compound; space group; case; method; remark; result; experiment
I6 K1 Mn1 Sb1; P312; (11-20) face, 3.8 Å thick film; DFT-PBEsol; -; net spin moment 0.6 Bohr magnetons per atom; -
Au4 La1 Y1; -; film, in (101) orientation,, approximately 10 Å thick, with Ag on the outermost Au sites; DFT-PBEsol; -; DOS within ~0.2 eV of E_F 0.552 states/eV per atom; -
cinnabar-type CdTe; -; calcium dopant on a cadmium site, 16.7% Ca-doped; AM05; -; "calculated maximum gap around the Fermi energy 0.366 eV; calculated occupied-unoccupied gap 0.366 eV"; undoped CdTe (F-43m): band gap = 1.44 eV
Co1 Ga1 Ge1; P4/nmm; manganese dopant on a cobalt site, 1 of 8 replaced; PBEsol+DMFT; -; "largest screened d-shell local moment in the paramagnetic phase 0.442 μB; largest instantaneous d-electron local moment 1.934 μB"; -
Al5 Co2 Ni1; I4mm; (100) face, 9.9 Å thick film; HSE12; -; DOS within ~0.2 eV of E_F 0.240 states/eV per atom; -
C1 N1 Zr4; I41md; (110) face, 8.1 Å thick film; optB88-vdW; doubtful: it includes the strain energy of another functional's geometry; specific surface energy 2.4 J/m2; -
Al3 Cu1 Ru2; P4/mmm; (101) face, 11.4 Å thick film; hybrid DFT (HSE06); -; DOS within ~0.2 eV of E_F 0.277 states/eV per atom; -
ordered ZnS0.75Te0.25; R3m; neutral vacant sulfur site (site 1 of 3), 32-atom simulation cell, with respect to the elemental phases; DFT (LDA); doubtful: it includes the strain energy of another functional's geometry; E_form 4.3 eV; -